{"formula": "ordered ZnS₀.₅Se₀.₅", "sg": "P4̄m2", "xc": "PBE", "remark": "without LO-TO splitting", "highest Γ-point phonon frequency [cm-1]": 270}
{"formula": "ordered MgGa₀.₅Al₁.₅O₄", "sg": "C2/m", "xc": "PBE", "minimum optical phonon frequency ω_min at the Γ point (imaginary modes negative) [cm-1]": 158.1}
{"formula": "rutile-type ZnF₂", "observed": "refractive index 1.497 (rutile, single crystal)", "xc": "PBE", "minimum optical phonon frequency ω_min at the Γ point (imaginary modes negative) [cm-1]": 71.31, "one-third of the trace of the high-frequency dielectric tensor": 2.567, "mean long-wavelength refractive index": 1.602}
{"formula": "CaPbC₂O₆", "sg": "R3̄", "xc": "PBEsol", "Voigt–Reuss–Hill shear modulus [GPa]": 25.63, "Hill-averaged Young's modulus [GPa]": 69.03, "elastic modulus C11 [GPa]": 141.0, "elastic modulus C12 [GPa]": 64.57, "elastic modulus C13 [GPa]": 59.02}
{"formula": "HfSnI₈", "sg": "P2", "xc": "LDA", "remark": "doubtful", "harmonic average of the effective mass of holes over crystal directions [m_e]": 0.604}
{"formula": "PbGeSi₁₄", "sg": "P4̄2m", "xc": "GFN1-xTB (tight binding)", "bulk modulus B0 [GPa]": 77}
{"formula": "Zr3SiO8", "sg": "R-3m", "xc": "PET-OMat-S+D3(BJ) (machine-learned potential)", "V/N [Å³ per atom]": 10.5}
{"formula": "ZrTiSi2", "sg": "Pmmm", "case": "at 3 GPa", "xc": "PBE", "first-shell Si bond distance (max.) [Å]": 2.924, "volume change [%]": -2.471}
{"formula": "ZrN", "sg": "P6₃/mmc", "case": "-0.5% (112̄0) biaxial strain", "xc": "WC", "average DOS within approximately ±0.2 eV of the Fermi level [states/eV per atom]": 0.270}
{"formula": "Ta₃SbN₄O₄", "sg": "Cm", "xc": "rSCAN", "V/N [Å³ per atom]": 13.5}
{"formula": "Ga₄Al₂P₃As₃", "sg": "Cm", "xc": "GFN1-xTB (tight binding)", "Voigt–Reuss–Hill shear modulus [GPa]": 33.53, "Hill-averaged Young's modulus [GPa]": 84.95, "Poisson's ratio (Hill)": 0.267, "Vickers hardness (empirical model) [GPa]": 5.063, "isotropic aggregate VP [km/s]": 5.142, "isotropic aggregate VS [km/s]": 2.900}
{"formula": "Heusler FeCo₂Ge", "xc": "LDA", "remark": "doubtful", "average DOS within approximately ±0.2 eV of the Fermi level [states/eV per atom]": 0.909, "spin polarization P close to the Fermi level [%]": -54.12}
{"formula": "ordered GaTe₀.₅Se₀.₂₅S₀.₂₅", "sg": "P3m1", "xc": "PBE+D3(BJ)", "harmonic average of the effective mass of holes over crystal directions [m_e]": 0.285}
{"formula": "La₃YO₆", "sg": "P3m1", "case": "+0.5% (0001) biaxial strain", "xc": "HSEsol", "calculated min. direct gap [eV]": 5.435}
{"formula": "LaNbO₄", "sg": "P2₁", "xc": "PBE", "remark": "doubtful: it includes the strain energy of another functional's geometry", "formation energy per atom [eV per atom]": -3.01}
{"formula": "CoNi₂Ge₆", "sg": "P3̄m1", "xc": "SevenNet-0 (machine-learned potential)", "Voigt–Reuss–Hill shear modulus [GPa]": 18.05, "Hill-averaged Young's modulus [GPa]": 51.28, "elastic modulus C11 [GPa]": 130.7, "elastic modulus C12 [GPa]": 94.88, "elastic modulus C13 [GPa]": 93.96, "elastic modulus C33 [GPa]": 135.4}
{"formula": "SrZrCo4As4", "sg": "C2/m", "case": "spins alternating (110) planes", "xc": "PBE", "remark": "doubtful: it includes the strain energy of another functional's geometry", "relative energy (reference: run with ferromagnetic initial moments) [meV per Co atom]": 67.35}
{"formula": "α-WO₃", "sg": "P4/nmm", "observed": "volume 13.83 Å³/atom (diffraction)", "xc": "CHGNet 0.3.0 (machine-learned potential)", "V/N [Å³ per atom]": 14.5}
{"formula": "HfSnSeS3", "case": "sheet, +1.6% uniaxial strain in its plane, at right angles to a shortest lattice vector", "xc": "revPBE", "remark": "doubtful", "harmonic average of the effective mass of holes over crystal directions [m_e]": 0.334}
{"formula": "Sb2SSeI2", "case": "sheet, -3% biaxial strain in its plane", "xc": "r2SCAN+D3(BJ)", "electron affinity [eV]": 4.27}
{"formula": "fluorite-type Al₂Cu", "sg": "Fm3̄m", "xc": "EAM (force field)", "remark": "without LO-TO splitting", "highest Γ-point phonon frequency [cm-1]": 234}
{"formula": "2H-AlP", "xc": "CHGNet 0.3.0 (machine-learned potential)", "V/N [Å³ per atom]": 20.9}
{"formula": "C54 TiSi₂", "sg": "Fddd", "case": "+1.2% (001) biaxial strain", "xc": "PBE", "first-shell Ti bond distance (max.) [Å]": 2.815, "out-of-plane strain normal to (001) [%]": -0.381}
{"formula": "Nb₂O₅", "sg": "Pmmn", "xc": "AM05", "harmonic average of the effective mass of holes over crystal directions [m_e]": 1.989}
{"formula": "L12 CuAu₃", "xc": "PBEsol", "remark": "doubtful", "average DOS within approximately ±0.2 eV of the Fermi level [states/eV per atom]": 0.243}
{"formula": "MgCu₂O₄", "sg": "I4₁/a", "xc": "SevenNet-l3i5 (machine-learned potential)", "V/N [Å³ per atom]": 10.0}
{"formula": "Ba₃Cr₂O₈", "sg": "R3̄m", "xc": "LDA", "remark": "doubtful: it includes the strain energy of another functional's geometry", "formation energy per atom [eV per atom]": -2.78}
{"formula": "γ-TiAl", "xc": "WC", "remark": "without LO-TO splitting", "highest Γ-point phonon frequency [cm-1]": 313}
{"formula": "rock-salt CaTe", "sg": "Fm3̄m", "case": "under uniaxial strain of +2% in the [001] direction", "xc": "HSE06@PBE", "calculated min. direct gap [eV]": 3.544}
{"formula": "WRuAs2Cl2", "sg": "P-6m2", "xc": "PBE+D3(BJ)", "average DOS within approximately ±0.2 eV of the Fermi level [states/eV per atom]": 0.481}
{"formula": "TaWC2", "sg": "P4/mmm", "xc": "r2SCAN", "V/N [Å³ per atom]": 10.7}
{"formula": "NbTaV2O8", "sg": "Pmmm", "xc": "PBEsol", "average DOS within approximately ±0.4 eV of the Fermi level [states/eV per atom]": 0.531, "spin polarization P close to the Fermi level [%]": 67.96, "largest local spin magnetic moment μ_spin [μB]": 1.593}